fcc Al, under an applied pressure of 16 GPa by AM05 => calculated energy band gap 0.00 eV [experiment: Al (Fm-3m) at ambient pressure: band gap 0 eV (a metal, no gap)]
InGaAlAs₃ in Cm by HSE06 => calculated energy band gap 1.42 eV
RhIrO4 in Cmmm by LAK => calculated energy band gap 0.00 eV
RhPtO₄ in Pmmm by optB88-vdW => calculated energy band gap 0.00 eV
Na2SiO3 in Cmc21, +2% biaxial strain in the (010) plane, other dimensions held by r²SCAN+D4 => calculated energy band gap 4.40 eV
Fe4Co3Ni in P4/mmm, +1.12% shear strain between [100] and [001] by LDA => calculated energy band gap 0.00 eV
Ca4HfN4 in P-1, +2% biaxial strain in the (100) plane by PBEsol => calculated energy band gap 1.20 eV
GeSi5 in I-4m2 by GW (G0W0 from PBE) => calculated energy band gap 1.02 eV
HfN in Fm-3m, on the lattice of NbN by optB88-vdW => calculated energy band gap 0.00 eV [experiment: unstrained HfN (Fm-3m): band gap 0 eV (a metal, no gap)]
CuPt-ordered In2PAs in R3m, -2% biaxial strain in the (0001) plane by PBE (remark: doubtful: the gap is so narrow that the bands may be crossed or inverted) => calculated energy band gap 0.13 eV
GeCSi₆ in Cm by PBEsol => calculated energy band gap 0.00 eV
SnSi4C5 in R3m, -1.5% biaxial strain in the (0001) plane by PBEsol => calculated energy band gap 0.49 eV
LaAlO₃ in I4/mcm, +3% axial strain in the [001] direction by PBE0@PBE => calculated energy band gap 5.55 eV [experiment: unstrained LaAlO3 (amorphous): band gap 5.6 eV]
tetragonal BaTiO₃ in P4mm, (001) biaxial strain, ε∥ = -3.6%, ε⊥ = 0 by rSCAN => calculated energy band gap 2.30 eV [experiment: unstrained BaTiO3 (tetragonal, P4mm): band gap 3.26 eV (298 K)]
Pb₂CuZnO₄ in P4/mmm, keeping the Pb₂CuCdO₄ lattice by LDA => calculated energy band gap 0.00 eV
PbGePBr in Pmn21 by rev-vdW-DF2 => calculated energy band gap 0.48 eV
Pb₃Zr₂TiO₉ in Pm by HSEsol => calculated energy band gap 3.80 eV
TaNbN2 in Imm2, +3% biaxial strain in the (001) plane, other dimensions held by PBE => calculated energy band gap 0.47 eV
In4Te2SeS in I-4m2 by PBEsol => calculated energy band gap 0.00 eV
rutile GeO₂ by HSE06 => calculated energy band gap 3.53 eV [experiment: optical gap 5.35 eV (rutile, direct-allowed transition)]
Nb₂SnO₆ in P3̄m1 by PBE0@PBE => calculated energy band gap 3.03 eV [experiment: Nb2SnO6 (C2/c): band gap 2.4 eV]
CdZn5O6 in P3m1, -1.5% biaxial strain in the (0001) plane, other dimensions held by HSE06@PBE => calculated energy band gap 1.72 eV
RuFeS4 in P2/m by HSE06 => calculated energy band gap 1.87 eV
SnSiO4 in Fmmm by r2SCAN => calculated energy band gap 3.08 eV